First-principles data

TaNi6Cd (P4/mmm), (001)-plane biaxial strain: -1% by PBEsol → theoretical bandgap 0.00 eV
LiAg2VS3Se (Cm) by PBEsol (remark: without LO-TO splitting) → highest optical phonon frequency at Γ 455 cm^-1
FeCoPt (P6_3/mmc) by EAM (force field) → mean atomic volume 11.8 Å³/atom
PtNi2CuCo4 (P4mm) by EAM (force field) → minimum optical phonon frequency ω_min at the Γ point (imaginary modes negative) 62.38 cm^-1
Y2Cr3Al (R-3m) by PET-OMat-S (machine-learned potential) → bulk modulus 63 GPa
YCu2GeP (I4mm) by optB88-vdW → density of states N(E) averaged over approximately E_F ± 0.2 eV 0.455 states/eV per atom
MgScHf (I4mm) by r2SCAN → Debye temperature from elastic wave velocities 314.9 K
NbSn2Se2S4 (C2/m), +1.5% biaxial strain in the (001) plane by rVV10 → mean atomic volume 24.6 Å³/atom
FePtAl2 (P4/mmm) by PBEsol → density of states N(E) averaged over approximately E_F ± 0.2 eV 0.252 states/eV per atom, mean Fermi velocity ⟨v_F⟩ 5.107 10⁵ m/s, arithmetic mean of the Voigt and Reuss shear moduli 93.74 GPa, Young's modulus E in the Hill approximation 243.4 GPa, elastic constant C11 268.8 GPa, elastic constant C12 177.4 GPa
Ti6NbAl5 (Cmmm) by rMS-RPBEl → density of states N(E) averaged over approximately E_F ± 0.4 eV 0.804 states/eV per atom
C26H17F2NO4 (P-1), under an applied pressure of 2 GPa by r2SCAN+D3(BJ) → minimum optical phonon frequency ω_min at the Γ point (imaginary modes negative) 38.32 cm^-1
PtRuNi2Al4 (Amm2) by MACE-MPA-0 (machine-learned potential) (remark: without LO-TO splitting) → highest optical phonon frequency at Γ 382 cm^-1
hafnium titanate (Pm), at the lattice parameters of HfZrO4 by QSGW → theoretical bandgap 4.60 eV [experiment: HfTiO4 (orthorhombic, Pbcn): optical gap 3.42 eV (film, annealed, indirect allowed transition, XPS Hf:Ti 0.38:0.62, optical absorption)]
AsS3F (Pc), at the lattice parameters of PS3F by GLLB-SC → hole effective mass (harmonic mean over directions) 0.893 mₑ
carbon dioxide (Pbcn) by rVV10 → CBM effective mass 0.71 mₑ
α-yttrium sulfide fluoride (P4/nmm) by LDA → bulk modulus 126 GPa
Ba8Cu3Au3Zn2 (Fmm2), Fmm2 order with 25% unlike pairs by PBEsol → density of states N(E) averaged over approximately E_F ± 0.4 eV 0.756 states/eV per atom, E_rel (reference: Fmm2 ordering, 100% unlike pairs) -2.186 meV per atom
IrCo8 (I4/mmm) by PBEsol → E_f 0.04 eV atom⁻¹
B2Al5As4Bi3 (R3m) by PBEsol → mean atomic volume 23.6 Å³/atom
SrCu2O3 (Cmmm), +3% strain along the [001] axis, no transverse cell relaxation by r2SCAN → density of states N(E) averaged over approximately E_F ± 0.2 eV 0.309 states/eV per atom, E_strained − E_unstrained 3.502 meV per atom, uniaxial stress (+ tensile, − compressive) 3.105 GPa
Nb3S4Se2 (P3m1) by r2SCAN+D3(BJ) → E_f -1.16 eV atom⁻¹
indium(II) sulfide (Pnnm), [001] axis strained uniaxially by +1% by HSE06 → theoretical lowest direct band-gap energy E_dir 2.653 eV, hole effective mass (harmonic mean over directions) 0.692 mₑ, E_strained − E_unstrained 0.559 meV per atom, uniaxial stress (+ tensile, − compressive) 0.652 GPa [experiment: unstrained InS (Pnnm): smallest direct gap 2.45 eV (single crystal, 290 K, electroreflectance)]
NiAs-type aluminium phosphide, (11-20)-plane biaxial strain: -1.5% by LDA → density of states N(E) averaged over approximately E_F ± 0.2 eV 0.151 states/eV per atom, mean Fermi velocity ⟨v_F⟩ 6.544 10⁵ m/s
CaAu2Sn7 (I4/mmm), [001] axis strained uniaxially by +2.25% by r2SCAN → unit-cell edge length a 4.665 Å, c-axis lattice parameter 24.28 Å, calculated density 7.953 g/cc, mean NN distance 2.999 Å, minimum first-shell distance around Sn 2.902 Å, longest center-to-vertex distance in the Sn coordination polyhedron 3.451 Å
Mg2PdAl (P4/mmm), -3.6% uniaxial strain along [100] by r2SCAN → theoretical bandgap 0.00 eV
Pb3STe2 (Immm), (010)-plane biaxial strain: +1.5% by PBEsol → mean atomic volume 31.6 Å³/atom
ScBi3Sb2Te9 (P3m1) by HSE06+D3 → unit-cell edge length a 4.296 Å, c-axis lattice parameter 30.98 Å, calculated density 6.919 g/cc, mean NN distance 3.016 Å, minimum first-shell distance around Te 2.869 Å, longest center-to-vertex distance in the Te coordination polyhedron 3.284 Å
high-pressure uranyl oxide, +5.4% [100]/[010] shear strain by PBEsol → ε(0) 27.2
InPS2 (R-3m) by r2SCAN → calculated density 3.837 g/cc, mean NN distance 2.403 Å, unit-cell edge length a 3.694 Å, c-axis lattice parameter 23.07 Å, mean distance d_avg of the 2 nearest atoms from the P site 2.333 Å
W2Re2S5Te3 (P3m1), (0001)-plane biaxial strain: -2% by r2SCAN+D3(BJ) → unit-cell edge length a 3.170 Å, c-axis lattice parameter 26.73 Å, calculated density 9.159 g/cc, mean NN distance 2.500 Å, minimum first-shell distance around Te 2.695 Å, longest center-to-vertex distance in the Te coordination polyhedron 2.793 Å
BiInF6 (P-3) by r2SCAN → CBM effective mass 0.84 mₑ
In2ZnTe2 (P2_1/m) by PBEsol → mean distance d_avg of the 5 nearest atoms from the Zn site 2.665 Å